Simulation summary

| Crystal | Space group | Theory | Volume per atom [A^3/atom] | measured |
|---|---|---|---|---|
| cubic IrPS | P213 | DFT-PBEsol | 15 | - |
| tetragonal Li3Zn | P4/mmm | PET-OMAD-S (machine-learned potential) | 17 | - |
| orthorhombic Mg2Hg2SSeTe2 | Cmm2 | DFT-PBEsol | 29 | - |
| rhombohedral GaIn4As3P2 | R3m | DFT-PBEsol | 26 | - |
| tetragonal Sc2RuNi | P4/mmm | vdW-DF3-opt1 | 16 | - |
| NaCl-type InTe | - | DFT (LDA) | 28 | volume 29.22 Å³/atom (diffraction) |
| NiAgPb4 | P4/mmm | r2SCAN+rVV10 | 25 | - |
| tetragonal Tl2SeBr6 | I4/m | DFT (LDA) | 28 | - |